First-principles data

ZrSeTe (space group P-3m1) by BEEF-vdW => mean atomic volume 30 Å^3/atom
rock-salt lead(II) selenide by GFN1-xTB (tight binding) => mean atomic volume 26 Å^3/atom; vs experiment: volume 28.71 Å³/atom (diffraction)
cubic TlIrTiMg (space group F-43m, cubic) by PET-OMAD-S (machine-learned potential) => mean atomic volume 17 Å^3/atom
ZrGaAl2 (space group I4/mmm), at 20 GPa by MACE-MPA-0 (machine-learned potential) => mean atomic volume 15 Å^3/atom